[DFT (LDA)] alpha-mercury diiodide: volume = 38.3 Å³/atom; vs measured: volume = 39.46 Å³/atom (diffraction)
[MACE-MPA-0 (machine-learned potential)] PbGeSSe in Pmc21: volume = 25.9 Å³/atom
[SevenNet-0+D3(BJ) (machine-learned potential)] BiSb3Te6 in R3m, rhombohedral, biaxial ε∥ = -1%, (0001) plane: volume = 31.6 Å³/atom
[rigid-ion Morse (force field)] Zn2Mg3O5 in R-3m, rhombohedral: volume = 9.3 Å³/atom
[PBE+D3] LiCs2SbCl6 in I4/mmm, tetragonal: volume = 30.3 Å³/atom
[DFT-PBE] Ni6ZrHf in P-6m2, hexagonal: volume = 13.1 Å³/atom
[RPBE] In2GaAlO6 in P-6m2: volume = 12.0 Å³/atom
[WC] tetragonal lead(II) titanate, biaxial ε∥ = -0.75%, (100) plane: volume = 12.3 Å³/atom; vs measured: unstrained PbTiO3 (P4mm): volume = 12.63 Å³/atom (diffraction)
[DFT (r2SCAN)] Al2GaInAs2Sb2 in Pm, monoclinic: volume = 27.5 Å³/atom
[PET-OMat-S (machine-learned potential)] CoIrRuTa in Pmmm, orthorhombic, under uniaxial strain of +0.8% in the [100] direction: volume = 14.1 Å³/atom
[PBE+D3(BJ)] W2Ti2S3Se5 in Pm: volume = 19.4 Å³/atom
[DFT-PBEsol] GaIn2As3 in Imm2, orthorhombic: volume = 26.2 Å³/atom